Compound	Space group	System	Theory	Result	experimental value
Hf$_3$Ge$_2$SiN$_8$	Pm	-	HSE06@PBE	calculated band gap 3.32 eV	-
gallium monoarsenide (GaAs)	-	-	PET-OMat-S (machine-learned potential)	E$_{form}$ -0.33 eV atom⁻¹	formation enthalpy = -17 kcal/mol, or -0.369 eV/atom (298 K)
C15 ScAl2	Fd-3m	-	PET-MAD-S 1.6 (machine-learned potential)	E$_{form}$ -0.54 eV atom⁻¹	formation enthalpy = -141.6 kJ/mol (reaction calorimetry)
Pb2ScNbO6	P4/mmm	on the lattice of Ba2ScNbO6	HSEsol	calculated smallest direct gap 2.456 eV	unstrained Pb2ScNbO6 (alloy, Pm-3m): band gap = 3.2 eV (optical absorption edge)
MoMn$_5$Ir$_2$	Amm2	+1.6% equibiaxial strain in (010)	DFT (PBE)	N(E) within ~0.2 eV of E$_F$ 1.170 states/eV per atom	-
Sn$_2$CGe	Pmn2$_1$	-	MACE-MPA-0 (machine-learned potential)	volume per atom 22.0 A^3/atom	-
B20 iron monosilicide	-	-1% equibiaxial strain in (111)	LAK	calculated band gap 0.59 eV	unstrained FeSi (ε, B20, P213): band gap = 0.06 eV
KH$_2$PO$_3$S	Cm	+0.5% equibiaxial strain in (010)	PBE0@PBE	calculated smallest direct gap 6.802 eV	-
ReW3S8	Pmm2, orthorhombic	-2.4% [001] uniaxial strain	r²SCAN+D3(BJ)-ATM	volume per atom 17.9 A^3/atom	-
ordered Hf$_{0.5}$Ti$_{0.5}$O$_2$	P$\bar{4}$m2	-	DFT (PBE)	lowest zone-center optical phonon frequency (negative if imaginary) -133.6 1/cm; mean clamped-ion dielectric constant 6.624; polarization-averaged long-wavelength refractive index 2.574; linear birefringence (e-ray index minus o-ray index) -0.328	Hf0.5Ti0.5O2 (orthorhombic, Pbcn): refractive index = 2.08 (film, at 550 nm, as deposited, XPS Hf:Ti 0.48:0.52)
MgSO	R3m	+1.6% equibiaxial strain in (0001)	r²SCAN+rVV10	volume per atom 14.7 A^3/atom	-
WRu$_4$Ir	Amm2	-	DFT (PBEsol)	N(E) within ~0.2 eV of E$_F$ 0.822 states/eV per atom	-
Al$_3$NSb$_2$	P3m1	-	SCAN	N(E) within ~0.2 eV of E$_F$ 0.191 states/eV per atom	-
aluminium (Al)	-	pressurized to 8 GPa	DFT (PBE)	N(E) within ~0.2 eV of E$_F$ 0.361 states/eV per atom; average Fermi velocity 14.65 10⁵ m/s	-
SrPbHfTiO$_6$	Pmmm	-3% equibiaxial strain in (001)	DFT (PBEsol)	harmonic mean of the directional hole effective masses 0.491 m0; energy relative to the unstrained structure 27.44 meV per atom; average in-plane stress (tensile positive) -11.70 GPa	-
Li2CuAlAs2	R3m	at 10 GPa	DFT (PBE)	N(E) within ~0.2 eV of E$_F$ 0.079 states/eV per atom	-